First-principles data

Sn<sub>2</sub>SbS<sub>2</sub>Br<sub>3</sub> in Cmc2<sub>1</sub>, No. 36 | PBE (remark: doubtful: it includes the strain energy of another functional's geometry) | formation energy: -0.57 eV atom⁻¹
NbZrSr<sub>2</sub>O<sub>6</sub> in P4/mmm, No. 123, initial symmetry P4/mmm | MACE-MPA-0 (machine-learned potential) | volume: 14.2 Å³/atom
MoHfCN in P3m1, No. 156, -1% (0001) biaxial strain | PBE | N(E) within ~0.2 eV of E<sub>F</sub>: 0.354 states/eV per atom | mean carrier speed at the Fermi energy: 3.605 10⁵ m/s
WMoO6 in P4/mmm | HSE06 | theoretical energy band gap: 1.15 eV
hexagonal delafossite CuScO<sub>2</sub>, +1.2% (10-10) biaxial strain | r²SCAN | volume: 12.9 Å³/atom; vs experiment: unstrained CuScO2 (P63/mmc): volume 12.78 Å³/atom (200 K, diffraction)
FeInF<sub>6</sub> in P4<sub>2</sub>nm, No. 102 | r²SCAN | net magnetic moment μ: 0.62 Bohr magnetons per atom
AlGaAs<sub>2</sub> in P3m1, No. 156, -1% (0001) biaxial strain | HSE06@PBE | theoretical E<sub>g</sub>^dir: 1.548 eV
Ni<sub>3</sub>PdSi<sub>4</sub> in Pm, No. 6, +3% (001) biaxial strain | PBE | N(E) within ~0.2 eV of E<sub>F</sub>: 0.256 states/eV per atom
L12 Cu3Ag in Pm-3m | r²SCAN | length of lattice vector a: 3.730 Å | density ρ: 9.554 g/cc | mean nearest-neighbour distance: 2.637 Å | minimum first-shell coordination distance d<sub>min</sub> of Cu: 2.637 Å | distance from copper to the furthest atom in its first coordination sphere: 2.637 Å
Al<sub>6</sub>Nb<sub>3</sub>Hf<sub>3</sub>C<sub>10</sub> in P-3m1, No. 164 | AM05 (remark: doubtful: it includes the strain energy of another functional's geometry) | formation energy: -0.44 eV atom⁻¹
Al<sub>2</sub>SrSi<sub>2</sub> in P-3m1, No. 164 | r²SCAN | formation energy: -0.36 eV atom⁻¹
HfNb<sub>2</sub>CN<sub>2</sub> in I4/mmm, No. 139 | PBEsol | formation energy: -1.20 eV atom⁻¹
Al<sub>2</sub>NP in R3m, No. 160, +0.75% (0001) biaxial strain | CHGNet 0.3.0 (machine-learned potential) (remark: doubtful: it relaxed to a cell whose proportions differ from the given one's by over 8%) | lowest zone-center optical phonon frequency (negative if imaginary): 113.4 1/cm
TaRuO<sub>4</sub> in Cmmm, No. 65 | PBE (remark: doubtful: it includes the strain energy of another functional's geometry) | formation energy: -1.85 eV atom⁻¹
Ru<sub>2</sub>PbSrO<sub>6</sub> in Imm2, No. 44 | r2SCAN+rVV10 | N(E) within ~0.4 eV of E<sub>F</sub>: 0.319 states/eV per atom | spin polarisation near the Fermi level: -75.82 % | largest local spin magnetic moment μ<sub>spin</sub>: 1.128 Bohr magnetons
MnMoN2 in P-6m2, +2% biaxial strain in the (11-20) plane, other dimensions held | PBEsol | net magnetic moment μ: 0.00 Bohr magnetons per atom
ZnNa<sub>2</sub>Br<sub>4</sub> in Pnma, No. 62, -0.8% (001) biaxial strain | PBEsol | theoretical E<sub>g</sub>^dir: 3.733 eV
Ba2LaCu3O7 in Pmmm, -3% biaxial strain in the (001) plane | r²SCAN | volume: 13.3 Å³/atom
ZrF4 in Ccce | HSE06@PBE | theoretical E<sub>g</sub>^dir: 8.312 eV
GaSc<sub>2</sub>N<sub>3</sub> in P4/mmm, No. 123 | AM05 (remark: doubtful: it includes the strain energy of another functional's geometry) | formation energy: -1.53 eV atom⁻¹
NbPb<sub>2</sub>LaO<sub>6</sub> in Amm2, No. 38, -0.75% (001) biaxial strain | MACE-MPA-0+D3(BJ) (machine-learned potential) | E<sub>strained</sub> − E<sub>unstrained</sub>: 0.801 meV/atom | ⟨σ<sub>∥</sub>⟩ (tension positive): -0.970 GPa
VTi<sub>2</sub>HfO<sub>8</sub> in Cm, No. 8 | r²SCAN | net magnetic moment μ: 0.08 Bohr magnetons per atom
CuPt-ordered Ga<sub>2</sub>PAs, -0.75% (11-20) biaxial strain | GFN1-xTB (tight binding) | lowest zone-center optical phonon frequency (negative if imaginary): 57.40 1/cm
cubic Rb2SiF6 in Fm-3m, +1% uniaxial strain along [001] | PET-OMAD-S (machine-learned potential) | E<sub>strained</sub> − E<sub>unstrained</sub>: 0.109 meV/atom | applied uniaxial stress (σ > 0 for tension): 0.214 GPa